First-principles data

With HSE06@PBE, we obtain for the GaAlTeO6 (100) surface (P-421m, tetragonal) (4.6 Å film) a calculated band gap of 3.5 eV.
Calculations on Al4AsP3 (P-43m, cubic) with PET-OMAD-S (machine-learned potential) yield a shear modulus (Hill average) of 40.51 GPa, a Young's modulus (Hill average) of 103.7 GPa, a highest zone-centre vibration of the computed cell of 419.5 cm⁻¹, an energy of mixing from AlP and AlAs in the F-43m structure of 4.045 meV/atom, a Poisson's ratio (Hill average) of 0.280 and a Vickers hardness (empirical estimate) of 6.117 GPa.
Calculations on the neutral Y vacancy (V_Y) (site 2 of 2) in Y2TaNbO8 (C2, monoclinic) (24-atom cell) with PBEsol yield a net spin moment of the cell of 3 μB and a largest spin moment on one atom of 0.524 μB.
With PET-OMAD-S (machine-learned potential), we obtain for TaNbC2 (C2/m, monoclinic) a lowest optical phonon at the zone centre (negative if imaginary) of 92.37 cm⁻¹.
Calculations on a substitutional P impurity at the N site (P_N) (site 3 of 6) in Ga5AlN6 (Cm, monoclinic) (1 in 18) with PBEsol yield a lattice constant a of 11.85 Å, a lattice constant b of 3.208 Å, a lattice constant c of 7.625 Å, a mean distance from the doped site to its 4 nearest neighbours of 2.211 Å and a change in volume per atom of 3.683 %.
Calculations on a substitutional Te impurity at the As site (Te_As) in SC16 GaAs (12.5% Te) with revTPSS yield a calculated gap between filled and empty levels of 0.000 eV.
Calculations on the neutral As vacancy (V_As) in SrNi2As2 (I4/mmm, tetragonal) (under +3% of biaxial strain in the (001) plane (on the ordered crystal's own axes), 25-atom cell, from the pure elements) with MACE-MPA-0 (machine-learned potential) yield a formation energy of 1.4 eV.
In experiments on CdS (P63mc), the electron affinity is 4.6 eV. With WC, we obtain for the (110) surface of zinc-blende CdS (F-43m) (12.4 Å film) an electron affinity of 4.3 eV.
With PBE+U, we obtain for Mg2CuZnO4 (Pmmm, orthorhombic) (remark: doubtful: it includes the strain energy of another functional's geometry) an energy of mixing from Mg3ZnO4 and Cu3ZnO4 in the Pmmm structure of -0.753 meV/atom.
Measurements on bulk SnS (orthorhombic alpha, Pnma) find a smallest direct gap of 1.5 eV. Calculations on a free-standing 2D crystal of herzenbergite (SnS) (2 layers) with LDA (remark: doubtful) yield a calculated smallest direct gap of 1.309 eV.
In the lab, OsSi (P213) shows a band gap of 0.34 eV (cubic FeSi type, 300 K). Calculations on B20 OsSi with PBE yield a calculated smallest direct gap of 0.557 eV.
With HSE06@PBE, we obtain for BiSbS3 (Cm, monoclinic) a calculated band gap of 1.5 eV.